{"formula": "rock-salt AgCl", "sg": "Fm-3m", "case": "(001) surface, 10.9 Å film", "xc": "HSE03", "ionization energy [eV]": 6.3, "measured": "AgCl (Fm-3m): ionisation energy = 7.55 eV (UPS)"}
{"formula": "orthorhombic HfZr3O8", "sg": "Amm2", "case": "point defect Vac_O⁰ (site 2 of 6), 24 atoms per supercell", "xc": "PBEsol", "computed widest gap near the Fermi level [eV]": 2.789, "computed gap between filled and empty levels [eV]": 1.023}
{"formula": "α-quartz silica", "xc": "PBEsol", "volume [Å³/atom]": 13, "measured": "volume = 12.58 Å³/atom (diffraction)"}
{"formula": "monoclinic GeSiN2O", "sg": "P21", "case": "point defect B_Si, x_B = 25%", "xc": "PBEsol", "net spin moment of the cell [μB]": 1, "largest spin moment on one atom [μB]": 0.190}
{"formula": "rhombohedral AlB4N4P", "sg": "R3m", "xc": "PBEsol", "density of states within about 0.4 eV of the Fermi level [states/eV per atom]": 0.037}
{"formula": "fluorite CdF2", "sg": "Fm-3m", "xc": "PBE", "lattice constant a [Å]": 5.479, "measured": "a = 5.389 Å (fluorite)"}
{"formula": "epsilon-Au3In", "xc": "revTPSS", "density of states within about 0.4 eV of the Fermi level [states/eV per atom]": 0.305}
{"formula": "Ti2CN", "sg": "P4/mmm", "case": "(110) surface, 6.4 Å film", "xc": "PBEsol", "work function [eV]": 3.6}
{"formula": "hexagonal TaC (tantalum carbide)", "sg": "P63mc", "case": "point defect Vac_C⁰ (site 1 of 2), supercell of 32 atoms, under tantalum-rich conditions", "xc": "r²SCAN+rVV10", "remark": "doubtful: it includes the strain energy of another functional's geometry", "defect formation energy [eV]": 1.2}
{"formula": "cubic Cs2CdHgCl6", "sg": "Fm-3m", "xc": "LDA", "energy of formation [eV/atom]": -1.5}
{"formula": "monoclinic Mg2GeSiN4", "sg": "Pc", "xc": "PET-MAD-S 1.6 (machine-learned potential)", "volume [Å³/atom]": 11}
{"formula": "tetragonal Sn3Si2Ge", "sg": "I-4m2", "xc": "PBEsol", "density [g/cm³]": 4.913, "mean distance to the nearest neighbour [Å]": 2.568, "lattice constant a [Å]": 4.246, "lattice constant c [Å]": 18.18, "mean distance from Ge to its 4 nearest neighbours [Å]": 2.489, "mean distance from Si to its 4 nearest neighbours [Å]": 2.540}
{"formula": "Al4HfZrC5", "sg": "R3m", "xc": "PBEsol", "density of states within about 0.4 eV of the Fermi level [states/eV per atom]": 0.157}
{"formula": "tetragonal HfTiO4 (hafnium titanate)", "sg": "I-4m2", "case": "(100) surface plane, 3.9-Å-thick slab", "xc": "PET-OMat-S (machine-learned potential)", "surface energy [J/m2]": 0.6}
{"formula": "tetragonal TiNbCN", "sg": "P4/mmm", "case": "(110) surface plane, 8.8-Å-thick slab", "xc": "PBEsol", "density of states within about 0.2 eV of the Fermi level [states/eV per atom]": 0.409}
{"formula": "monoclinic InGaSe2", "sg": "Pm", "case": "atomically thin sheet, layer number N = 1", "xc": "r²SCAN+D4", "electron affinity [eV]": 4.0}